Calculated properties

Formula  Symmetry  Case  Theory  Remark  Electron affinity χ [eV]  observed
Y2HfO5  Cmcm  (001) surface, 10.9 Å film  HSE06@PBE  -  1.1  -
BN  -  Se_{N} defect in a sheet, 1 in 16  PBE  doubtful  2.6  -
SnSSe  No. 156  2D slab, 1 layer  r2SCAN  doubtful  5.4  -
Na3Bi  -  (10-10) film, about 9 Å thick, with Li for the outermost Na  HSE06  -  3.3  -
2H-WS2  P63/mmc  sheet, 4 layers  r2SCAN+D3(BJ)  -  4.0  WS2 (R3m): electron affinity 3.62 eV (film, 1 layer, inverse photoemission with UPS)
ScTlS2  No. 194  (11-20)-oriented surface, 5.6 Å film  PBEsol  -  3.3  -
B1 NaH  -  (110)-oriented surface, 8.5 Å film  r2SCAN+D3(BJ)  -  1.0  -
ordered Sn0.5Ge0.5S  No. 26  2D slab, 1 layer  HSE06@PBE  doubtful  2.9  -
Ga2SeS  -  sheet  PBE+D3  doubtful  3.7  -
AgAlTe2  I-42d  (110) surface, 13.2 Å film  PBEsol  -  3.9  -
Sr2HfZrO6  No. 87  (100)-oriented surface, 11.6 Å film  PBE  -  2.1  -
CrCoS2Br2  -  sheet  PBE  -  5.6  -
scheelite-type AgReO4  -  (001)-oriented surface, 5.7 Å film  PBEsol  -  5.1  -
wurtzite GaAs  P63mc  (10-10) surface, 10.4 Å film  HSE06@PBE  -  3.6  GaAs (F-43m): electron affinity 4.07 eV (300 K)
InP  -  (110) film, about 8 Å thick  RPBE  -  3.8  -
B2AlAsSb2  No. 156  (11-20)-oriented surface, 7.6 Å film  r2SCAN  -  4.4  -
YNbO4  No. 4  (001)-oriented surface, 10.6 Å film  PBE  -  0.9  -
wurtzite BeO  P63mc  (10-10) surface, 4.7 Å film  PBEsol  -  1.4  BeO (P63mc): electron affinity 1.5 eV
GaInAsBi  No. 156  (11-20)-oriented surface, 4.3 Å film  LDA  -  3.8  -
BeZn2S3  No. 156  (11-20)-oriented surface, 7.3 Å film  PBEsol  -  3.2  -
ordered HgSe0.4Te0.6  No. 5  (100)-oriented surface, 10.3 Å film  revPBE  doubtful: the cells may differ in a second way, such as a distortion that only some of them made, so their differences needn't come from the stated change  4.0  -
NaCl-type CsF  -  (110)-oriented surface, 12.8 Å film  RPBE  -  0.9  -
Sb2SeTe2  -  2D slab  HSE06  doubtful  4.5  -
SnPbSTe  Cm  (010) surface, 4.4 Å film  WC  -  3.5  -
BiSb3Se4Te2  Pm  sheet, 2 layers  HSE06@PBE  -  4.5  -
orthorhombic Ag2SO4  -  (001)-oriented surface, 6.1 Å film  LDA  -  5.1  -
CaGeSi  No. 160  (11-20)-oriented surface, 9.8 Å film  r2SCAN  -  3.2  -
GeSc2SeTe3  No. 44  (010)-oriented surface, 8.7 Å film  r2SCAN  -  4.1  -
moganite (SiO2)  -  (001)-oriented surface, 10.3 Å film  r2SCAN  -  4.4  SiO2 (amorphous): electron affinity 0.9 eV (298 K)
zinc-blende ZnO  -  (110)-oriented surface, 4.9 Å film  PBE  -  4.4  ZnO (hexagonal, P63mc): electron affinity 4.57 eV
SnGeSiN4  No. 11  (010)-oriented surface, 6.2 Å film  HSE06@PBE  -  4.9  -
NaLiSiH6  No. 216  (110)-oriented surface, 5.0 Å film  rSCAN  -  2.6  -